When In3Al2As5 in R3m is calculated with r2SCAN, the V/N is 26.1 Å^3/atom.

We ran PET-OMat-S (machine-learned potential) on NiMnNa2O4 in I-4m2 (-2.4% biaxial strain in the (100) plane, other dimensions held) and found that its strain energy E_s is 9.622 meV per atom and its direction-averaged in-plane stress σ_ip (positive for tension) is -6.494 GPa.

When V10Sn3Si3 in P-62m is calculated with PBE (remark: doubtful: it includes the strain energy of another functional's geometry), the formation energy from the elements is -0.11 eV per atom.

Experimentally, MnTe (P63/mmc) has a volume of 25.70 Å³/atom (300 K, diffraction). When MnTe (manganese telluride) in Cmcm is calculated with CHGNet 0.3.0 (machine-learned potential) (remark: doubtful), the V/N is 22.7 Å^3/atom.

We ran HSE06@PBE on NbTaLi2O6 in R-3 (+0.5% uniaxial strain along [11-20]) and found that its calculated band-gap energy is 4.81 eV.

When TaTiBa2O6 in P4/mmm (+2.4% uniaxial strain along [001]) is calculated with revPBE, the V/N is 14.1 Å^3/atom.

When SnMg2GeO6 in R3 is calculated with PBEsol, the V/N is 10.4 Å^3/atom.

When Hf2MoRu3Si3 in Amm2 is calculated with r2SCAN, the V/N is 14.9 Å^3/atom.

We ran r²SCAN+rVV10 on CrHg2O4 in C2/c and found that its V/N is 16.1 Å^3/atom.

When InPO3 in R3m is calculated with LDA, the V/N is 11.4 Å^3/atom.

When SnGeO4 in P21/c (+3% biaxial strain in the (001) plane) is calculated with HSE06@PBE, the calculated band-gap energy is 2.17 eV.

When Al2AsSb in P-4m2 is calculated with PBEsol, the single-crystal elastic constant C33 is 91.86 GPa and the single-crystal elastic constant C44 is 42.18 GPa.

When chalcopyrite BeSiN2 in I-42d (+0.8% uniaxial strain along [001]) is calculated with PBEsol (remark: doubtful), the average electron effective mass is 0.38 mₑ.

When GeSi2N4 in Cc (-2.25% biaxial strain in the (001) plane) is calculated with HSE06@PBE, the calculated band-gap energy is 5.11 eV.

We ran MACE-MPA-0 (machine-learned potential) on VFe3N in P4/mmm and found that its single-crystal elastic constant C44 is 73.17 GPa.

We ran PBEsol on Mg4SSe3 in Pm and found that its min. Se–1NN distance is 2.551 angstrom and its longest Se–neighbour distance in the first coordination sphere is 2.583 angstrom.